| formula | space group | system | theory | result | measured |
|---|---|---|---|---|---|
| TiPt8 | I4/mmm | - | r2SCAN meta-GGA | modulus of rigidity (G) 91 GPa; E-modulus 245 GPa | - |
| Gd3CuO6 | P-1 | - | r2SCAN meta-GGA | theoretical density 7.85 g/cm3; formation energy with respect to competing phases 14 meV atom⁻¹; energy of cohesion 6.27 eV/atom | - |
| Zn2Fe2OTe3 | P-4m2 | (100) slab | r2SCAN meta-GGA | surface energy σ 0.24 J m⁻² | - |
| MgAl2S4 | Pnma | - | HSE06 hybrid DFT | calculated energy gap 4.06 eV | band gap = 4.14 eV (single crystal, 300 K, optical energy gap) |
| GeS2-II | - | (110) slab | r²SCAN+rVV10 | IP 6.19 eV | - |
| Fe5AlSi4 | P4/mmm | - | r²SCAN+DMFT at 600 K with a fixed double counting, paramagnetic | gap in the paramagnetic DMFT spectral function 0.0 eV; DMFT quasiparticle mass enhancement m*/mb 1.20; DMFT Sommerfeld coefficient per mole of formula units 4.3 mJ/(mol K²); largest equal-time local moment ⟨m_z²⟩^(1/2) from dynamical mean-field theory (DMFT) 1.52 μB; maximum persistent local moment μ_loc (one Cartesian component, paramagnetic DMFT) 0.01 μB | - |
| AgFe2InTe4 | I-42m | - | r²SCAN+rVV10 | compression modulus 47 GPa | - |
| SrCa2(CO3)3 | P31c | - | r2SCAN meta-GGA | calculated energy gap 5.23 eV | - |
| Sb2OSe2 | C2/m | - | vdW-DF3-opt2 | average volume per atom 23.8 Å3/atom | - |
| HfMnGe | Pnma | double counting: fixed, bands: r2scan, kelvin: 600 | r²SCAN+DMFT at 600 K with a fixed double counting | magnetic-ion contribution to the states at the poorer edge of the DMFT gap (0 if there is no gap or a wide band sets it) 0.00 %; mean long-time local moment on manganese in dynamical mean-field theory 2.07 μB | - |
| Ag2GaBSe4 | P1 | - | r²SCAN+rVV10 | modulus of rigidity (G) 19 GPa; E-modulus 51 GPa | - |
| Ho3ScO6 | R-3 | - | r2SCAN meta-GGA | compression modulus 164 GPa | - |